| Compound | Symmetry | System | Theory | Remark | Result | experimental value |
|---|---|---|---|---|---|---|
| Sn5Ge7Si4 | P3m1, no. 156 | +4.5% shear strain between [1-100] and [11-20] | PET-OMAD-S (machine-learned potential) | - | elastic strain energy 4.176 meV atom⁻¹; τ_shear 1.170 GPa | - |
| Y-123 (YBa2Cu3O7) | - | +1% uniaxial strain along [100] | WC | doubtful | near-Fermi-level density of states (DOS, window half-width ≈ 0.4 eV) 0.347 states/eV per atom | - |
| defect chalcopyrite HgGa2S4 | - | - | PBEsol | - | average volume per atom 22.2 Å³ per atom | volume 22.21 Å³/atom (diffraction) |
| LaGaO3 | Imma, no. 74 | +1.5% uniaxial strain along [001] | PBE | - | elastic strain energy 1.955 meV atom⁻¹; tension-positive uniaxial stress 3.590 GPa | - |
| MnOBr | - | nanosheet | r2SCAN | - | near-Fermi-level density of states (DOS, window half-width ≈ 0.2 eV) 0.340 states/eV per atom; spin polarisation near the Fermi level 100 %; largest single-site spin moment (m_max) 3.880 Bohr magnetons | - |
| WMoS4 | P-6m2, no. 187 | +1.2% uniaxial strain along [0001] | optB88-vdW | - | computed E_g^dir 1.457 eV | unstrained WMoS4 (alloy, P63/mmc): smallest direct gap 1.85 eV (photoluminescence) |
| NbWS3Se | P3m1, no. 156 | +3% biaxial strain in the (0001) plane | rev-vdW-DF2 | - | cell length a 3.378 angstrom; cell length c 12.24 angstrom; mass density 6.201 g/cc; average distance from each atom to its closest neighbor 2.490 angstrom; smallest first-neighbour distance of selenium 2.572 angstrom; d_max from Se to its first coordination shell 2.572 angstrom | - |
| tetragonal SrTiO3 | - | +1.5% shear strain between [110] and [001] | PBEsol | - | computed energy gap 1.91 eV | unstrained SrTiO3 (perovskite, I4/mcm): band gap 3.26 eV (single crystal, 3 K, optical absorption) |
| CoCl2 | P-3m1 | on the lattice of CoBr2 | PBEsol | - | largest single-site spin moment (m_max) 2.469 Bohr magnetons | unstrained CoCl2 (rhombohedral, R-3m): ordered moment 3.1 μB (for Co, neutron diffraction) |
| CaZnAsI | Pmm2, no. 25 | - | PBEsol | - | cell length a 4.284 angstrom; b 4.771 angstrom; cell length c 6.635 angstrom; mass density 3.763 g/cc; average distance from each atom to its closest neighbor 2.648 angstrom | - |
| BaY2Zr | P-6m2 | +1% uniaxial strain along [1-100] | PBEsol | - | average volume per atom 32.0 Å³ per atom | - |
| In3GaSe4 | P3m1 | +1.2% uniaxial strain along [1-100] | HSE06@PBE | - | computed energy gap 0.86 eV | - |